## MoGeSi (I4mm), ε_biax = +1% in the (001) plane
GGA-PBE results
volume: 14.7 Å³/atom

## CuPt-type In0.5Al0.5P
TPSS results
volume: 23.3 Å³/atom

## Mn2CoNiSb2 (R3m)
GGA-PBEsol results
volume: 16.0 Å³/atom

## NbOs2 (Fd-3m)
PET-OMat-S (machine-learned potential) results
remark: without LO-TO splitting
top zone-centre optical mode: 240 cm⁻¹

## In2O3 (R-3)
LAK results
remark: doubtful: it includes the strain energy of another functional's geometry
ΔHf: -1.92 eV atom⁻¹
experiment: In2O3 (C-M2O3 type, Ia-3): formation enthalpy -926 kJ/mol (298 K)

## CdGePSb (R3m)
r²SCAN results
DOS near EF (about ±0.2 eV): 0.498 states/eV per atom
mean Fermi velocity ⟨vF⟩: 4.084 10⁵ m/s

## ordered ZnS0.75Te0.25 (Cm)
Stillinger-Weber (force field) results
volume: 22.2 Å³/atom

## rock-salt SiC
GGA-PBEsol results
lattice parameter along the a axis: 4.034 Å
calculated density: 4.058 g/cc
mean distance to the closest neighbouring atom: 2.017 Å
experiment: SiC (4-layer polytype, P63mc): density 3.18 g/cm³ (ceramic, sintered, mixed 4H/6H, powder with 0.38 wt% O)

## Sr2ZrRuO6 (P4/mmm)
HSE results
largest local magnetic moment (spin contribution): 1.256 μ_B

## CrMoO5 (P4/n)
PBE+U results
ΔHf: -1.93 eV atom⁻¹

## CsCl-type YZn
GGA-PBEsol results
DOS near EF (about ±0.2 eV): 1.159 states/eV per atom
mean Fermi velocity ⟨vF⟩: 2.866 10⁵ m/s
Hill shear modulus: 35.13 GPa
E_Hill: 89.74 GPa
stiffness matrix element C11: 97.25 GPa
stiffness matrix element C12: 52.16 GPa
experiment: C11 99.7 GPa (single crystal, single-crystal measurement), C12 46.5 GPa (single crystal, single-crystal measurement)

## Y2O3 (P-3m1), cell parameters taken from La2O3
GGA-PBE results
calculated bandgap energy: 3.26 eV
experiment: unstrained Y2O3 (cubic, Ia-3): band gap 5.6 eV

## YScO3 (P6_3/mmc), ε_biax = +1.5% in the (0001) plane
GGA-PBE results
effective mass of electrons: 0.96 m₀

## Si2GeO6 (C2), [100] axis strained by +1.5%, remaining dimensions unchanged
PBE0@PBE results
calculated bandgap energy: 7.22 eV

## MoTi2NbN4 (P2/m), cell parameters taken from ZrTi2NbN4
rev-vdW-DF2 results
DOS near EF (about ±0.2 eV): 0.513 states/eV per atom

## AuGa3 (Pm-3n), at 5 GPa
vdW-DF-cx results
remark: doubtful
DOS near EF (about ±0.2 eV): 0.399 states/eV per atom

## Ba2PbSnCl8 (P4mm)
PET-MAD-S 1.6+D3(BJ) (machine-learned potential) results
remark: without LO-TO splitting
top zone-centre optical mode: 290 cm⁻¹

## ordered MgGe0.5Si0.5N2 (Pc)
PET-OMAD-S (machine-learned potential) results
remark: without LO-TO splitting
top zone-centre optical mode: 861 cm⁻¹

## SnSSe (P3m1)
PBE+D3(BJ) results
volume: 24.0 Å³/atom

## ordered NaIn0.5Ga0.5 (F-43m)
GGA-PBE results
remark: doubtful
min. optical phonon freq. at Γ (imag. as negative): 99.47 cm⁻¹

## ordered Hf0.5Zr0.5TaSe4 (P2/m), (001)-plane biaxial strain: +4.5%, cell clamped out of plane
r2SCAN+D3(BJ) results
mean distance to the closest neighbouring atom: 2.643 Å
distance from zirconium to the closest atom in its first coordination shell: 2.709 Å
first-shell Zr bond distance (max.): 2.728 Å

## ordered SnCd2Se1.5Te1.5 (Cm)
MACE-MPA-0 (machine-learned potential) results
min. optical phonon freq. at Γ (imag. as negative): 25.35 cm⁻¹

## wurtzite ZnO (P6_3mc)
GGA-PBE results
calculated direct band gap: 0.815 eV
experiment: band gap 3.3 eV (adamantine, 300 K)

## RbInCu2O4 (Amm2)
PBE+D3 results
volume: 14.5 Å³/atom

## BaZrO3 (I4/mcm), uniaxial strain ε = -0.5% along [001]
SevenNet-0 (machine-learned potential) results
volume: 15.4 Å³/atom
experiment: unstrained BaZrO3 (Pm-3m): volume 14.73 Å³/atom (diffraction)

## MoSSe (P6_3mc)
GFN1-xTB (tight binding) results
remark: doubtful: it relaxed to a cell whose proportions differ from the given one's by over 8%
effective mass of electrons: 0.87 m₀

## In3Ga2AlSb6 (P3m1), P3m1 site ordering, fraction of unlike pairs = 12%
r²SCAN results
remark: doubtful: it includes the strain energy of another functional's geometry
E_rel (reference: P3m1 ordering, 0% unlike pairs): 0.555 meV/atom

## CoSbS (P2_13), ε_biax = -2.4% in the (001) plane
MACE-MPA-0+D3(BJ) (machine-learned potential) results
volume: 15.6 Å³/atom
experiment: unstrained CoSbS (Pmn21): volume 17.15 Å³/atom (diffraction)

## Ca2ZrSnO6 (I4/m)
PBE0@PBE results
calculated bandgap energy: 6.72 eV

## ZrVSb2Cl2, freestanding sheet
LDA results
mean distance to the closest neighbouring atom: 2.568 Å
geometric thickness (center to center of the outermost atoms): 4.065 Å
lattice parameter along the a axis: 3.186 Å
b-axis lattice constant: 5.521 Å
average Sb-site bond length (3 nearest neighbors): 2.936 Å

## Ta9Co2S6 (P-62m)
GGA-PBE results
volume: 18.0 Å³/atom

## SiC3 (Imm2)
GLLB-SC results
directionally averaged hole effective mass (harmonic mean): 0.376 m₀